In the lab, unstrained BaZr0.5Ti0.5O3 (alloy, Pm-3m) shows a band gap of 3.3 eV (diffuse reflectance). We ran WC on ordered BaZr0.5Ti0.5O3 (space group Pmm2) (+1.5% uniaxial deformation along [001]) and found that its computed energy band gap is 2.29 eV.
Experiment gives unstrained Si3N4 (amorphous) a band gap of 5.0 eV (298 K). We ran r2SCAN on β-Si3N4 (space group P63/m) (-1.6% biaxial strain in the (0001) plane) and found that its computed energy band gap is 4.70 eV.
When Na3SbSe4 (space group I-43m) (on the lattice of Na3SbS4) is calculated with HSE06@PBE, the computed energy band gap is 1.80 eV.
When Mg3ZnSe4 (space group C2/m) is calculated with PBEsol, the computed energy band gap is 0.82 eV.
We ran LDA on intermetallic AgCu2Sn (space group Fm-3m) (+4.5% biaxial strain in (111), no Poisson relaxation) and found that its computed energy band gap is 0.00 eV.
We ran PBE on Ag2InGaS4 (space group I-4) (at 2 GPa) and found that its computed energy band gap is 0.67 eV.
When HfSnO4 (space group P21/c) (+3% uniaxial strain along [001]) is calculated with HSE06@PBE, the computed energy band gap is 4.27 eV.
When barium calcium titanium oxide (Ba2CaTi3O9) (space group Cmmm) (shear strain of +1.2% between the [001] and [100] directions) is calculated with HSE06+D3(BJ)-ATM, the computed energy band gap is 3.27 eV.
In the lab, SiC (F-43m) shows a band gap of 2.4 eV (cubic 3C zincblende). When 3C-SiC (space group F-43m) is calculated with HSE06, the computed energy band gap is 2.24 eV.
We ran GW (G0W0 from PBE) on AlBN2 (space group R3m) and found that its computed energy band gap is 4.59 eV.
In experiments on Fe2O3 (hematite, R-3c), the band gap is 2.1 eV (n-type). When iron oxide (Fe2O3) (space group R-3c) (biaxially strained by +1.5% in the (10-10) plane) is calculated with WC, the computed energy band gap is 0.00 eV.
As measured, YCoGa5 (P4/mmm) has a band gap of 0 eV (a metal, no gap). When intermetallic YCoGa5 (space group P4/mmm) is calculated with r2SCAN, the computed energy band gap is 0.00 eV.